Computed values

Crystal, Space group, Case, Functional, Remark, Electron affinity χ [eV], measured
zinc-blende ZnS, -, "(110) slab, thickness t = 5.7 Å", PBEsol+D3, -, 3.71, "electron affinity 3.8 eV ((110) face, photoemission ionisation energy minus band gap)"
SnGeBi4Te8, C2/m, "freestanding sheet, 1L", r2SCAN+rVV10, -, 4.24, -
corundum-type indium sesquioxide, -, "(0001) slab, thickness t = 4.9 Å", r2SCAN+rVV10, -, 4.10, In2O3 (Ia-3): electron affinity 4.45 eV
Cd2SeTe, P3m1, "(11-20) surface, 13.3 Å film", HSE06@PBE, -, 4.02, -
In3GaTe2Se2, C2, "(100) surface, 4.1 Å film", r2SCAN, -, 3.84, -
LiC, Immm, "(100) surface, 5.4 Å film", LAK, -, 2.39, -
MgZnO2, P-6m2, "(11-20) slab, thickness t = 5.2 Å", r2SCAN, -, 3.18, -
GeSSe, P3m1, "freestanding sheet, 1L", r2SCAN+D3(BJ), doubtful, 5.87, -
germanium(II) selenide (GeSe), -, freestanding sheet, PBEsol, -, 3.45, -
BGaAlP3, Imm2, "(010) slab, thickness t = 7.2 Å", PBE+D3, -, 4.81, -
LaTaO4, Cmc21, "(010) surface, 15.0 Å film", PBE, -, 2.79, -
ferroelectric lithium metatantalate, R3c, "(11-20) slab, thickness t = 10.4 Å", revPBE, -, 2.90, -